Simulation summary

(110)-oriented cubic ZnSe surface, 13.9 Å slab by DFT (PBE) → theoretical minimum direct band gap 1.777 eV [lab value: bulk ZnSe (F-43m): band gap = 2.8 eV (0 K)]
HfZr4C2N3 in Cm, #8, point defect Vac_Zr (q = 0) (site 2 of 4), 30-atom simulation cell by DFT (PBE) → electronic density of states near the Fermi level (within about 0.4 eV) 0.213 states/eV per atom
(010)-oriented TaMo4 surface in Fmmm, #69, 6.8 Å slab by DFT (PBE) → electronic density of states near the Fermi level (within about 0.2 eV) 0.953 states/eV per atom
Cu2GeSe3 in Cc, #9 by DFT (PBEsol) → cell volume per atom 21.2 Å³/atom [lab value: volume = 21.48 Å³/atom (293 K, diffraction)]
ZnInAlO4 in R3m by DFT (PBEsol) → theoretical largest energy gap near the Fermi level 1.792 eV, theoretical HOMO-LUMO gap 1.792 eV
Li3SbTe4 in P-43m, P substituting for Te, 1 in 16 by HSE06 hybrid DFT → theoretical HOMO-LUMO gap 1.001 eV, total spin moment m_s of the cell 1 μ_B, maximum local spin moment 0.320 μ_B
W3Fe3Ge2 in Pmmm, #47 by SevenNet-0 (machine-learned potential) (remark: doubtful: it relaxed to a cell whose proportions differ from the given one's by over 8%) → compression modulus 220 GPa
ordered Ta0.5Nb0.5N in P-6, #174 by r2SCAN meta-GGA → electronic density of states near the Fermi level (within about 0.4 eV) 0.101 states/eV per atom
(110)-oriented RhCuAl2 surface in P4/mmm, #123, 4.2 Å slab by DFT-LDA → electronic density of states near the Fermi level (within about 0.2 eV) 0.556 states/eV per atom
CoIrCl6 in C2, #5, 2D form, layer number N = 1 by HSE06 hybrid DFT → electron affinity (EA) 4.84 eV
Ga4Al3Sb7 in Cm, #8 by B3LYP → theoretical largest energy gap near the Fermi level 1.693 eV, theoretical HOMO-LUMO gap 1.693 eV
ScBSe3 in I-4m2, #119 by PET-MAD-S 1.6 (machine-learned potential) (remark: without LO-TO splitting) → highest phonon wavenumber at q = 0 (without LO–TO splitting) 590 cm⁻¹
MgZn5S3Te3 in Pm, #6, point defect Cu_Zn (site 2 of 5), 1 out of 10 by r2SCAN meta-GGA → substitutional energy 1.09 eV
(100)-oriented BAl2As2Sb surface in Imm2, #44, 7.8 Å slab by PBE+D3(BJ) → theoretical band gap 0.70 eV
NbO in Pm-3m, #221, point defect Vac_Nb (q = 0), 24-atom simulation cell, O-rich chemical potentials by DFT (PBEsol) → formation energy -2.24 eV
WVS4 in P-6m2, #187, point defect As_S (next to 3 W), 1 out of 16 by PBE+D3(BJ) → electronic density of states near the Fermi level (within about 0.4 eV) 0.438 states/eV per atom, spin polarisation in the vicinity of the Fermi level -18.47 %, total spin moment m_s of the cell 2.851 μ_B, maximum local spin moment 0.706 μ_B
ferrotapiolite (FeTa2O6), (100)-oriented surface, 4.8 Å slab by r2SCAN meta-GGA → electron affinity (EA) 4.81 eV
(010)-oriented SnSi5 surface in Imm2, #44, 17.8 Å thick hydrogen-passivated film by DFT (PBEsol) → ionization potential 4.26 eV
(100)-oriented SrAuSi3 surface in I4mm, #107, 6.6 Å slab by DFT (PBEsol) → electronic density of states near the Fermi level (within about 0.2 eV) 0.481 states/eV per atom
(100)-oriented TaVP2 surface in Imm2, #44, 8.1 Å slab by PET-OMat-S (machine-learned potential) → surface energy 2.56 J m-2
ordered Ba0.5Sr0.5Zr0.5Ti0.5O3 in Pmmm, #47 by MACE-MPA-0+D3(BJ) (machine-learned potential) (remark: doubtful: the cell and its end members may not have kept one structure) → alloy formation enthalpy from the P4/mmm parent compounds Ba2ZrTiO6 and Sr2ZrTiO6 2.574 meV/atom
(11-20)-oriented Ca4Sb2Se surface in P-6m2, #187, 9.9 Å slab by DFT (PBEsol) → surface energy 0.46 J m-2
alpha-PbO in P4/nmm, #129, 2D form, 4 ML by DFT-LDA → ionization potential 4.51 eV
(110)-oriented MgNi2Sn surface in Fm-3m, #225, 4.4 Å slab by DFT (PBE) → theoretical band gap 0.00 eV
SnZrS2Se2, 2D form by r2SCAN meta-GGA → electron affinity (EA) 6.20 eV
RbKH2 in R-3m, (11-20) surface, 6.2 Å film by PBE+D3(BJ) → electron affinity (EA) 1.14 eV
(110)-oriented zinc-blende AlAs surface in F-43m, #216, 10.1 Å slab by PBE+D3(BJ) → electron affinity (EA) 4.55 eV [lab value: AlAs (F-43m): electron affinity = 3.5 eV (300 K)]
TiSi in Cmmm, (010) surface, 6.3 Å film by r2SCAN meta-GGA → work function Φ 3.55 eV
HfMoCN in P3m1, #156, point defect Zr_Hf, 1 out of 9 by DFT (PBEsol) → electronic density of states near the Fermi level (within about 0.4 eV) 0.368 states/eV per atom
ordered Ta0.25Nb0.75N in P-6m2, #187, point defect Hf_Nb (site 2 of 2), 1 out of 12 by DFT-LDA (remark: doubtful) → electronic density of states near the Fermi level (within about 0.4 eV) 0.181 states/eV per atom
(010)-oriented TiPtSi2 surface in Pmn2_1, #31, 5.5 Å slab by DFT (PBE) → electronic density of states near the Fermi level (within about 0.2 eV) 0.790 states/eV per atom
(0001)-oriented α-quartz GeO2 surface, 9.4 Å slab by DFT (PBEsol) → electron affinity (EA) 5.03 eV